First-principles data

CaHg₂ [#74] by r2SCAN (remark: doubtful; without LO-TO splitting) => highest-frequency Γ mode without LO–TO splitting 200 cm-1
Be₂CdZnTe₄ [#156] by PBEsol+U (remark: without LO-TO splitting) => highest-frequency Γ mode without LO–TO splitting 480 cm-1
TiZrTa₂Si₂ [#107] by MACE-MPA-0 (machine-learned potential) (remark: without LO-TO splitting) => highest-frequency Γ mode without LO–TO splitting 347 cm-1
ZnCdSSe [#8], -0.5% (001) biaxial strain by PBEsol (remark: without LO-TO splitting) => highest-frequency Γ mode without LO–TO splitting 301 cm-1
NbZrGe₂As₂ [#99] by r2SCAN (remark: without LO-TO splitting) => highest-frequency Γ mode without LO–TO splitting 259 cm-1
Cd₂Hg₂ZnS₅ [#160], -1.5% (0001) biaxial strain by HSE06 (remark: without LO-TO splitting) => highest-frequency Γ mode without LO–TO splitting 328 cm-1
NaAlAsH [#186], +2% strain along the [112̄0] axis, no transverse cell relaxation by PBEsol (remark: without LO-TO splitting) => highest-frequency Γ mode without LO–TO splitting 1599 cm-1
YPt₂Al [#166] by PET-MAD-S 1.6 (machine-learned potential) (remark: without LO-TO splitting) => highest-frequency Γ mode without LO–TO splitting 326 cm-1
Cu3Au-type TiPt₃ by MACE-MPA-0 (machine-learned potential) (remark: without LO-TO splitting) => highest-frequency Γ mode without LO–TO splitting 182 cm-1
HfSe [P-6m2] by PBEsol (remark: without LO-TO splitting) => highest-frequency Γ mode without LO–TO splitting 218 cm-1
BaSrScNbO₆ [#8], (001) biaxial strain, ε∥ = +1%, ε⊥ = 0 by PBEsol (remark: without LO-TO splitting) => highest-frequency Γ mode without LO–TO splitting 779 cm-1
Ge₂Sn₄SiC [#38], -0.8% uniaxial strain parallel to [100] by PBEsol (remark: without LO-TO splitting) => highest-frequency Γ mode without LO–TO splitting 493 cm-1
InGa₇Se₆S₂ [#156], -1% uniaxial strain parallel to [112̄0] by MACE-MPA-0+D3(BJ) (machine-learned potential) (remark: without LO-TO splitting) => highest-frequency Γ mode without LO–TO splitting 310 cm-1
Ga5PAs4 [I-4m2], on the lattice of In5PAs4 by GFN1-xTB (tight binding) (remark: without LO-TO splitting) => highest-frequency Γ mode without LO–TO splitting 253 cm-1
LiYOS [#129] by PBEsol (remark: without LO-TO splitting) => highest-frequency Γ mode without LO–TO splitting 549 cm-1
In2Ga2Se3Te [R3m] by SevenNet-l3i5+D3(BJ) (machine-learned potential) (remark: without LO-TO splitting) => highest-frequency Γ mode without LO–TO splitting 263 cm-1
ordered Hg₀.₅Zn₀.₅Se [#156] by PBEsol (remark: without LO-TO splitting) => highest-frequency Γ mode without LO–TO splitting 220 cm-1
ordered Sn₀.₄Ge₀.₆ [#74] by GFN1-xTB (tight binding) (remark: without LO-TO splitting) => highest-frequency Γ mode without LO–TO splitting 229 cm-1
Fr2NaGaCl5F [I4mm], +5.4% shear strain between [110] and [001] by PBEsol (remark: without LO-TO splitting) => highest-frequency Γ mode without LO–TO splitting 440 cm-1
orthorhombic tin(II) sulfide [#62], -3% (001) biaxial strain by HISS (remark: without LO-TO splitting) => highest-frequency Γ mode without LO–TO splitting 315 cm-1
ordered Hg₀.₈Zn₀.₂S [#119] by Stillinger-Weber (force field) (remark: without LO-TO splitting) => highest-frequency Γ mode without LO–TO splitting 430 cm-1
PbSe₂ (lead diselenide) [#140] by N12 (remark: without LO-TO splitting) => highest-frequency Γ mode without LO–TO splitting 270 cm-1
K4CdP2 [R-3m] by r2SCAN (remark: without LO-TO splitting) => highest-frequency Γ mode without LO–TO splitting 344 cm-1 [measured: highest zone-centre phonon 355 cm⁻¹ (powder, far-infrared absorption)]
Ruddlesden–Popper Cs₃Cd₂Cl₇ by PBEsol (remark: without LO-TO splitting) => highest-frequency Γ mode without LO–TO splitting 230 cm-1